Simulation summary

According to DFT (PBEsol), TaPt in Amm2 (on the lattice of MoPt) has a min. optical phonon freq. at Γ (imag. as negative) of 100.7 1/cm.
According to EAM (force field), B2 nickel monoaluminide in Pm3̄m (+3% shear, axes [110] and [001]) has a min. optical phonon freq. at Γ (imag. as negative) of 306.0 1/cm.
At the DFT (LDA) level, indium selenoiodide in C2/m (remark: doubtful: it relaxed to a cell whose proportions differ from the given one's by over 8%) shows a min. optical phonon freq. at Γ (imag. as negative) of 24.13 1/cm.
At the DFT (r2SCAN) level, monoclinic copper germanium sulfide (under biaxial strain of +1.5% in the (010) plane, other dimensions fixed) shows a min. optical phonon freq. at Γ (imag. as negative) of 67.96 1/cm.
According to DFT (PBEsol), zinc tin antimonide in R3m has a min. optical phonon freq. at Γ (imag. as negative) of 32.56 1/cm.
At the DFT (PBEsol) level, zinc germanate in I4̄2d shows a min. optical phonon freq. at Γ (imag. as negative) of 88.86 1/cm, an average lattice thermal conductivity at room temperature of 8.795 W m-1 K-1, a lattice thermal conductivity perpendicular to the c axis at room temperature of 8.489 W m-1 K-1, a lattice thermal conductivity parallel to c (300 K) of 9.409 W m-1 K-1 and an average lattice thermal conductivity of the isotopically pure crystal at room temperature of 8.969 W m-1 K-1.
At the HSE06+D3(BJ) level, TaMoCSe2 in P3m1 shows a min. optical phonon freq. at Γ (imag. as negative) of 117.1 1/cm.
At the DFT (PBEsol) level, α-cristobalite germanium oxide shows a min. optical phonon freq. at Γ (imag. as negative) of 69.56 1/cm, an average high-frequency dielectric constant of 2.986, a n∞ (orientational average) of 1.728 and a Δn (ne − no) of -0.007. Measurements on GeO2 (P42/mnm) find an electronic permittivity of 4.4 (along c). Measurements on GeO2 (amorphous) find a refractive index of 1.607 (at 589 nm). Measurements on GeO2 (hexagonal, P3121) find a size of the birefringence of 0.04.
According to DFT (r2SCAN), germanium ditelluride in Fdd2 (under biaxial strain of +3% in the (001) plane, other dimensions fixed) has a min. optical phonon freq. at Γ (imag. as negative) of 11.06 1/cm.
According to DFT (PBEsol), LuInS₂ in R3m (at the lattice parameters of LuInSe₂) has a min. optical phonon freq. at Γ (imag. as negative) of 34.64 1/cm, an average high-frequency dielectric constant of 8.235 and a n∞ (orientational average) of 2.870.
According to DFT (r2SCAN), KIn₂F₇ in Cmmm has a min. optical phonon freq. at Γ (imag. as negative) of 53.48 1/cm, an average high-frequency dielectric constant of 2.196 and a n∞ (orientational average) of 1.482.
At the PET-OMat-S (machine-learned potential) level, SrLaRh₂N₂ in P4̄m2 shows a min. optical phonon freq. at Γ (imag. as negative) of 78.76 1/cm.